DFT results

Formula  Space group  Case  Functional  Result  measured
SrPd2Zn2  I4/mmm  compare: mixture  RPBE  volume calculated with the RPBE functional 21.38 Å³/atom; formation energy computed using the RPBE functional -0.543 eV/atom  -
rock salt RbF  Fm3̄m, #225  -  HSE  calculated smallest direct band-gap energy Eg,dir 7.78 eV  band gap = 10.3 eV
SrCaInN  Pmmn  -  r2SCAN+rVV10  heat of formation -0.76 eV/atom  -
NaHfSe₂  R3̄m, #166  -  r2SCAN+rVV10  minimum principal-axis plasma energy ħω_p,min 1.38 eV; fraction of incident solar radiation absorbed by a flat surface 61 %; Q_LSP (−ε′/ε″) at 633 nm 0.00; reflectivity at 633 nm 10 %; T_vis (10 nm film) 84 %  -